{"compound": "calcium zirconium sulfide", "space_group": "Pnma", "method": "HSE06@PBE", "calculated smallest direct gap [eV]": 1.478}
{"compound": "La4Pb3", "space_group": "I-43d", "system": "Ga substituting for Pb, 1 in 12", "method": "GGA-PBEsol", "substitution energy [eV]": 0.7}
{"compound": "MoSSe", "space_group": "P-3m1", "method": "PBE+D3(BJ)", "calculated smallest direct gap [eV]": 1.616}
{"compound": "GaAlAs2", "space_group": "P3m1", "system": "Ti substituting for Ga (site 3 of 3), 1 in 9", "method": "GGA-PBEsol", "substitution energy [eV]": 0.6}
{"compound": "TiP-type zirconium monoarsenide(11-20) surface", "system": "9.5 Å film", "method": "GGA-PBEsol", "surface energy [J/m²]": 1.6}
{"compound": "ZrTiSi2", "space_group": "Pmc21", "method": "PET-OMat-S (machine-learned potential)", "formation energy [eV per atom]": -0.8}
{"compound": "lead tetrafluoride", "space_group": "I4/mmm", "system": "sheet, 1 layer", "method": "PBE+D3", "electron affinity [eV]": 7.7}
{"compound": "Ti4HfRuC2N4", "space_group": "C2", "method": "MACE-MPA-0 (machine-learned potential)", "transverse speed of sound in a polycrystal [km/s]": 4.318, "elastic Debye temperature [K]": 662.3}
{"compound": "Li2MgPb", "space_group": "P63/mmc", "system": "(0001) surface, 4.3 Å film", "method": "r²SCAN+D3(BJ)", "ionization potential [eV]": 2.8}
{"compound": "SnPbSi3CGe4", "space_group": "Cm", "method": "GGA-PBE", "volume [Å³ per atom]": 22}
{"compound": "In2AlP2As", "space_group": "P3m1", "method": "HSE06@PBE", "calculated smallest direct gap [eV]": 1.498}
{"compound": "Sr3ZrNb2O9", "space_group": "P-3m1", "method": "GGA-PBE", "formation energy [eV per atom]": -3.0}
{"compound": "NbSSe", "space_group": "P-3m1", "system": "sheet, 2 layers", "method": "PBE+D3(BJ)", "density of states within about 0.2 eV of the Fermi level [states/eV per atom]": 0.867}
{"compound": "Li3Ga2AlS5O", "space_group": "Cm", "method": "SevenNet-0 (machine-learned potential)", "transverse speed of sound in a polycrystal [km/s]": 2.962, "elastic Debye temperature [K]": 391.0}
{"compound": "SnS2", "system": "sheet", "method": "PBE0@PBE", "electron affinity [eV]": 4.7}
{"compound": "CdCl2", "space_group": "R-3m", "system": "sheet, 1 layer", "method": "r²SCAN+rVV10", "ionization potential [eV]": 8.3}
{"compound": "Ge6SiC", "space_group": "P3m1", "method": "r²SCAN", "density of states within about 0.2 eV of the Fermi level [states/eV per atom]": 0.064}
{"compound": "silicon carbide", "space_group": "Cm", "method": "GGA-PBEsol", "calculated band gap [eV]": 0.0, "experiment": "SiC (phase not stated): band gap = 3.2 eV"}
{"compound": "Cd2P3Cl", "space_group": "C2/c", "system": "(001) surface, 3.8 Å film", "method": "GGA-PBE", "electron affinity [eV]": 3.4}
{"compound": "Mn2Fe2Pt5Ni7", "space_group": "P2", "method": "r²SCAN", "net magnetic moment [μB per atom]": 1.4}
{"compound": "MoNiSi4", "space_group": "C2/m", "method": "GGA-PBE", "density of states within about 0.4 eV of the Fermi level [states/eV per atom]": 0.326}
{"compound": "cuprite (cuprous oxide)", "system": "(111) surface, 12.1 Å film", "method": "HSEsol", "ionization potential [eV]": 5.7, "experiment": "ionisation energy = 5.62 eV (cuprite, simple cubic, (111) face, 300 K, photoemission with 6 eV laser light)"}
{"compound": "Sn2Ge6S3Se5", "space_group": "Pm", "method": "GGA-PBE", "remark": "doubtful: it includes the strain energy of another functional's geometry", "formation energy [eV per atom]": -0.3}
{"compound": "CsRbCd2Br6", "space_group": "Fm-3m", "method": "MACE-MPA-0 (machine-learned potential)", "remark": "doubtful: the cell and its end members may not have kept one structure", "energy of mixing from CsCdBr3 and RbCdBr3 in the Pm-3m structure [meV/atom]": 0.372}
{"compound": "MoSeTe", "space_group": "Pmn21", "system": "sheet, 3 layers", "method": "r²SCAN", "remark": "doubtful", "work function [eV]": 4.4}
{"compound": "arsenic", "space_group": "Cmce", "system": "sheet, 1 layer", "method": "LDA", "calculated smallest direct gap [eV]": 0.270, "experiment": "bulk As (Cmce): band gap = 0.29 eV (quoted from a scanning tunnelling study)"}
{"compound": "LuS", "space_group": "P63/mmc", "method": "GGA-PBEsol", "density of states at the Fermi level [states/eV per atom]": 0.631, "mean Fermi velocity [10⁵ m/s]": 4.520}
{"compound": "Sn4As3P", "space_group": "Pm-3m", "system": "neutral As vacancy, 32-atom cell", "method": "r²SCAN", "density of states within about 0.4 eV of the Fermi level [states/eV per atom]": 0.376}
{"compound": "Ni4SiGe3", "space_group": "Pm", "method": "PET-OMat-S (machine-learned potential)", "energy of mixing from NiGe and NiSi in the Pnma structure [meV/atom]": 8.880}
{"compound": "graphite (C)", "space_group": "P63/mmc", "system": "B substituting for C (site 1 of 2), 1 in 36", "method": "LDA", "calculated gap between filled and empty levels [eV]": 0.000}
{"compound": "GeSiO4", "space_group": "C222_1", "system": "neutral V_{Si} defect, 24-atom cell, from the pure elements", "method": "GGA-PBEsol", "remark": "doubtful: it includes the strain energy of another functional's geometry", "formation energy [eV]": 14.9}
{"compound": "SnSi2CGe2(100) surface", "space_group": "Imm2", "system": "3.6 Å film", "method": "GGA-PBEsol", "electron affinity [eV]": 4.0}